* NbTaTiC₃ in P3m1, in the VTaNbC₃ lattice: r²SCAN mean density of states in a window of roughly ±0.2 eV centred on E_F 0.300 states/eV per atom
* MgY in Pm3̄m, in the YZn lattice: r²SCAN mean density of states in a window of roughly ±0.2 eV centred on E_F 1.028 states/eV per atom, average electron speed at the Fermi level 3.359 10⁵ m/s
* infinite-layer FeCaO₂ in P4/mmm: GGA-PBEsol mean density of states in a window of roughly ±0.2 eV centred on E_F 0.462 states/eV per atom, average electron speed at the Fermi level 3.553 10⁵ m/s, spin polarisation in the vicinity of the Fermi level -61.88 %, maximum site-projected spin moment 2.744 Bohr magnetons
* bismuth in Im3̄m: PBE+D3(BJ) mean density of states in a window of roughly ±0.2 eV centred on E_F 0.643 states/eV per atom, average electron speed at the Fermi level 13.74 10⁵ m/s, total energy with respect to the R3̄m structure 71.26 meV per atom
* MnPTe3, sheet, -1.5% biaxial strain in its plane: GGA-PBEsol mean density of states in a window of roughly ±0.2 eV centred on E_F 0.714 states/eV per atom, spin polarisation in the vicinity of the Fermi level -44.12 %, maximum site-projected spin moment 1.713 Bohr magnetons
* Ni₄ZrSrP₄ in C2/m: optB86b-vdW mean density of states in a window of roughly ±0.2 eV centred on E_F 0.326 states/eV per atom
* CsCl-type AuTi: LDA mean density of states in a window of roughly ±0.2 eV centred on E_F 1.726 states/eV per atom, average electron speed at the Fermi level 2.691 10⁵ m/s, spin polarisation in the vicinity of the Fermi level 4.44 %, maximum site-projected spin moment 0.088 Bohr magnetons [experimental value: AuTi (orthorhombic Pmma): ordered moment 0.15 μB (for Ti, neutron diffraction)]
* Sn₂CdAg₅ in Pmm2, uniaxial strain ε = +2% along [100]: vdW-DF-cx mean density of states in a window of roughly ±0.2 eV centred on E_F 0.269 states/eV per atom, E(ε) − E(0) 1.883 meV per atom, applied uniaxial stress (σ > 0 for tension) 1.196 GPa
* ZrNbN2 in P4/mmm, -1% uniaxial strain along [110]: GGA-PBE mean density of states in a window of roughly ±0.2 eV centred on E_F 0.449 states/eV per atom, E(ε) − E(0) 1.930 meV per atom, applied uniaxial stress (σ > 0 for tension) -5.754 GPa
* NbVC₂ in P4/mmm, in the TaNbC₂ lattice: GGA-PBE mean density of states in a window of roughly ±0.2 eV centred on E_F 0.601 states/eV per atom, average electron speed at the Fermi level 4.478 10⁵ m/s, G_VRH 159.1 GPa, E_VRH 376.4 GPa, elastic modulus C11 413.3 GPa, elastic modulus C12 98.67 GPa
* ordered Ni₃Ge₀.₅Si₀.₅ in P4/mmm: r²SCAN (remark: doubtful) mean density of states in a window of roughly ±0.2 eV centred on E_F 0.496 states/eV per atom
* CaPtCdSn in Amm2, +3% biaxial strain in the (010) plane: GGA-PBE mean density of states in a window of roughly ±0.2 eV centred on E_F 0.390 states/eV per atom
* CaF2-type Ga₂Pt: optB88-vdW mean density of states in a window of roughly ±0.2 eV centred on E_F 0.451 states/eV per atom, average electron speed at the Fermi level 9.245 10⁵ m/s
* TiCrC2 in R-3m, +1.6% biaxial strain in the (0001) plane: GGA-PBEsol mean density of states in a window of roughly ±0.2 eV centred on E_F 0.559 states/eV per atom, average electron speed at the Fermi level 2.654 10⁵ m/s, E(ε) − E(0) 8.773 meV per atom, average in-plane normal stress (+ tensile, − compressive) 9.533 GPa
* Al₂Li₃ in R3̄m, (0001) in-plane biaxial strain of +1%: GGA-PBE mean density of states in a window of roughly ±0.2 eV centred on E_F 0.200 states/eV per atom, E(ε) − E(0) 1.364 meV per atom, average in-plane normal stress (+ tensile, − compressive) 1.290 GPa
* PtSSe in C2/m, -1.6% biaxial strain in the (001) plane: r2SCAN+rVV10 (remark: doubtful) mean density of states in a window of roughly ±0.2 eV centred on E_F 0.117 states/eV per atom